When Pd$_2$FeAu (No. 123) is calculated with PBEsol, the net magnetization is 0.90 μB per atom.
When TiZrGe (No. 129) is calculated with PBEsol, the lowest zone-center optical phonon frequency (negative if imaginary) is 105.1 cm^-1, the phonon-limited in-plane resistivity ρ$_{ab}$ at 300 K is 38.12 uOhm cm, the ρ$_c$ (phonon-limited, 300 K) is 47.56 uOhm cm, the λ is 0.479 and the average distance an electron travels between collisions at 300 K is 4.014 nm.
When Mg$_2$RuH$_6$ (No. 225) is calculated with r2SCAN, the mean atomic volume is 8.0 Å3/atom.
When ScZrRuFe (No. 216) ((001) plane strained biaxially by -2.25%) is calculated with MN12-L, the DOS near E$_F$ (about ±0.2 eV) is 0.408 states/eV per atom and the average Fermi velocity is 6.589 10⁵ m/s.
We ran PET-MAD-S 1.6 (machine-learned potential) on ordered Sc$_{0.25}$In$_{0.25}$Al$_{0.5}$N (No. 115) ((100) plane strained biaxially by -2.4%) and found that its κ$_l$,avg (300 K) is 69.54 W/mK, its lattice contribution to the thermal conductivity normal to the c axis at 300 K is 89.02 W/mK, its c-axis κ$_{lat}$ at 300 K is 30.57 W/mK and its direction-averaged lattice contribution to the thermal conductivity at 300 K with every element isotopically pure is 69.83 W/mK.
We ran rSCAN on ordered Sn$_{0.5}$Ge$_{0.25}$Si$_{0.25}$ (No. 156) and found that its DOS near E$_F$ (about ±0.2 eV) is 0.200 states/eV per atom and its average Fermi velocity is 4.456 10⁵ m/s.
We ran PBEsol on Li$_5$AuO$_2$Te (No. 123) and found that its B$_0$ is 47 GPa.
We ran HSE06 on hafnium disulphide (HfS$_2$) (No. 29) (remark: without LO-TO splitting) and found that its highest-frequency Γ mode without LO–TO splitting is 385 cm^-1. Experiment gives HfS2 (P-3m1) a highest zone-centre phonon of 338 cm⁻¹ (Raman at room temperature).
When AlB2-type niobium diboride (No. 191) ((10$\bar{1}$0) plane strained biaxially by -0.8%) is calculated with PBEsol, the mean atomic volume is 9.0 Å3/atom.
When Ca2PdPt (Fm-3m) is calculated with r2SCAN, the resistivity ρ at 300 K is 9.2 uOhm cm.
When La2Se3 (R-3c) is calculated with r2SCAN, the calculated band gap is 2.71 eV. Experiment gives La2Se3 (I-43d) a band gap of 2.3 eV.
We ran MS-PBEl on LaIrPt (No. 74) and found that its DOS near E$_F$ (about ±0.2 eV) is 0.642 states/eV per atom.